* AlBAs2, two-dimensional structure, on the lattice of AlBP2: PBEsol mean nearest-neighbour (NN) spacing 1.976 Å, distance between the outermost atomic planes 0.000 Å, average As-site bond length (first coordination sphere) 1.919 Å
* tetragonal NaC [I41/acd, tetragonal]: HSE06@PBE calculated Eg (direct) 4.722 eV
* beta-Ca: r2SCAN near-Fermi-level density of states (DOS, window half-width ≈ 0.2 eV) 1.446 states/eV per atom, ⟨vF⟩ 4.233 10⁵ m/s
* orthorhombic MoW6 [Fmmm, orthorhombic], +0.75% uniaxial strain along [010]: EAM (force field) atomic volume 15.9 Å3/atom
* 1T-TiSe2 [P-3m1, trigonal], -1% biaxial strain in the (0001) plane: vdW-DF-cx calculated Eg 0.00 eV; vs measured: unstrained TiSe2 (P-3m1): band gap = 0.07 eV
* rhombohedral InS [R3m, rhombohedral]: PBE+D3 atomic volume 27.1 Å3/atom; vs measured: InS (Pnnm): volume = 23.29 Å³/atom (diffraction)
* tetragonal ordered Ta0.5Nb0.5Ru [P4/mmm, tetragonal]: PBEsol atomic volume 15.5 Å3/atom
* Ba3WS6 [Fm-3m], at 3 GPa: PBE length of lattice vector a 10.35 Å, density 4.716 g/cc, mean nearest-neighbour (NN) spacing 2.662 Å, minimum first-shell distance around W 2.350 Å, largest W–ligand distance in the first coordination shell 2.350 Å, volume strain εV -5.311 %